Computed values

beta-RuP4 (P-1), (010) surface, 13.2 Å film by PBE0@PBE → calculated VBM–CBM gap 1.4 eV; vs expt.: bulk RuP4 (h, triclinic, P-1): band gap = 0.64 eV (powder, 400 to 550 K, thermal gap, twice the resistivity activation energy, resistivity vs temperature)
Cs2Pb2Br3Cl3 (Fmmm) by r²SCAN+D3(BJ) → calculated VBM–CBM gap 2.1 eV; vs expt.: CsPbBr1.5Cl1.5 (alloy, Pnma): band gap = 2.72 eV